PBE+U run on Eu₂Fe₁₅Ga₂C₃ (space group R3̄m, No. 166) finished: magnetic moment per atom = 0.7 μ_B/atom
DFT-r2SCAN run on CaCoF5 (space group C2/c) finished: magnetic moment per atom = 0.0 μ_B/atom
DFT (LDA) run on Cs3CoBr5 (space group I4/mcm), +2% biaxial strain in the (001) plane, other dimensions held finished: magnetic moment per atom = 0.3 μ_B/atom
DFT (LDA) run on TiTa₂CN₂ (space group P6̄m2, No. 187), with the lattice vectors of TiW₂CN₂ finished: magnetic moment per atom = 0.0 μ_B/atom
DFT-PBE run on Mn₄Ir₇P₆ (space group I4/mmm, No. 139) finished: magnetic moment per atom = 0.0 μ_B/atom
DFT-PBE run on Fe₉Pt₂Ge (space group Cmmm, No. 65), -1.5% strain along the [100] axis, no transverse cell relaxation finished: magnetic moment per atom = 1.9 μ_B/atom
DFT-r2SCAN run on FePb2TaO6 (space group Fm-3m), on the lattice of ScPb2TaO6 finished: magnetic moment per atom = 0.5 μ_B/atom
AM05 run on RuIrCo (space group P3m1), +1% uniaxial strain along [11-20] finished: magnetic moment per atom = 0.0 μ_B/atom
DFT-r2SCAN run on CsRbVF₇ (space group Pmmn, No. 59) finished: magnetic moment per atom = 0.0 μ_B/atom
DFT-PBE run on Cr₂Nb₄Si₅ (space group Ibam, No. 72) finished: magnetic moment per atom = 0.1 μ_B/atom
PBE+U run on EuGa₂Te₄ (space group Cccm, No. 66) finished: magnetic moment per atom = 0.0 μ_B/atom
BLYP run on Fe2Pb (space group P63/mmc) finished: magnetic moment per atom = 1.5 μ_B/atom
PBE+U run on Rb₂V₂Ga₂O₇ (space group Imm2, No. 44) finished: magnetic moment per atom = 0.0 μ_B/atom
DFT-HSE06 run on Mg₃Cu₂O₅ (space group Immm, No. 71) finished: magnetic moment per atom = 0.2 μ_B/atom
PBE+U run on Mn₃CrSiO₇ (space group P6₃, No. 173) finished: magnetic moment per atom = 1.4 μ_B/atom
DFT-PBEsol run on CoRuCuAl (space group I-4m2) finished: magnetic moment per atom = 0.4 μ_B/atom
DFT-PBEsol run on NiFe (space group Fmmm, No. 69), uniaxially strained by -2% along [100] finished: magnetic moment per atom = 1.6 μ_B/atom [experiment: unstrained NiFe (alloy, Fm-3m): saturation moment per atom = 1.64 μB (magnetic induction)]
WC run on dinickel silicide (space group Fm3̄m, No. 225), with the lattice vectors of Pd₂Si finished: magnetic moment per atom = 0.0 μ_B/atom
DFT-r2SCAN run on EuSnN₂ (space group P3m1, No. 156), +1.6% biaxial strain parallel to (0001) finished: magnetic moment per atom = 1.6 μ_B/atom
DFT-PBE run on WTi2VO8 (space group C2/m) finished: magnetic moment per atom = 0.2 μ_B/atom
PBE+U run on K₂Co₂ZrO₆ (space group C2/m, No. 12) finished: magnetic moment per atom = 0.0 μ_B/atom
rev-vdW-DF2 run on CrVTe4 (space group P2/m), +1.8% shear strain between [010] and [001] finished: magnetic moment per atom = 0.6 μ_B/atom
DFT-PBEsol run on FeGa (space group Pm3̄m, No. 221) finished: magnetic moment per atom = 0.3 μ_B/atom
WC run on MgFeClBr₃, sheet finished: magnetic moment per atom = 0.7 μ_B/atom
DFT-r2SCAN run on W₂TiVO₈ (space group Immm, No. 71), (001)-plane biaxial strain: +2.4%, cell clamped out of plane (remark: not the ground state) finished: magnetic moment per atom = 0.2 μ_B/atom
LDA+U run on monoclinic Li₂MnO₃, at 12 GPa finished: magnetic moment per atom = 0.0 μ_B/atom
DFT (LDA) run on cerium tritelluride, sheet (remark: doubtful) finished: magnetic moment per atom = 0.2 μ_B/atom
DFT-PBE run on CsMn₂P₂ (space group I4/mmm, No. 139) finished: magnetic moment per atom = 0.7 μ_B/atom
DFT-PBEsol run on CoAg (space group P3m1, No. 156), -0.5% biaxial strain parallel to (0001) finished: magnetic moment per atom = 0.8 μ_B/atom
r²SCAN+rVV10 run on KMnCO₃F (space group P6̄m2, No. 187) (remark: not the ground state) finished: magnetic moment per atom = 0.7 μ_B/atom
DFT-PBEsol run on CoPd (space group Cmmm, No. 65), +2% strain along the [001] axis, no transverse cell relaxation finished: magnetic moment per atom = 1.1 μ_B/atom [experiment: unstrained CoPd (alloy, Fm-3m): saturation moment per atom = 1.165 μB (magnetic induction)]
DFT-HSE06 run on La2TiGaO6 (space group P4/mmm), at 5 GPa finished: magnetic moment per atom = 0.1 μ_B/atom